First-principles data

Cd1 Hg2 S1 Te2 [P3m1] | MACE-MPA-0 (machine-learned potential) | enthalpy of formation: -0.25 eV per atom
tetragonal hafnium oxide, -1.5% equibiaxial strain in (110) | PET-OMat-S (machine-learned potential) | volume per atom: 11.0 Å³ per atom [measured: unstrained HfO2 (P21/c): volume = 11.53 Å³/atom (diffraction)]
κ-Fe3AlC [Pm-3m] | SevenNet-l3i5 (machine-learned potential) | min. optical phonon freq. at Γ (imag. as negative): 116.2 1/cm
Cr1 Mo1 N6 Ti4 [C2/m], +3.6% uniaxial deformation along [100] | r2SCAN meta-GGA | net magnetization: 0.22 Bohr magnetons per atom
K2PbSnO3 [C2], +2% biaxial strain in the (001) plane | PBE+D3(BJ) | calculated bandgap energy: 1.29 eV
Al2 N7 Sc5 [C2/m] | DFT-LDA (remark: doubtful: it includes the strain energy of another functional's geometry) | enthalpy of formation: -2.01 eV per atom
Bi2S3, sheet | PET-OMat-S (machine-learned potential) | min. optical phonon freq. at Γ (imag. as negative): 37.95 1/cm
PtSe2 (platinum diselenide), 2D slab, uniaxial strain ε_yy = +1%, y in-plane and ⊥ shortest lattice vector | PBEsol+SOC | energy difference ΔE with respect to the unstrained lattice: 0.820 meV/atom | uniaxial stress as force per unit width (positive for tension): 0.686 N/m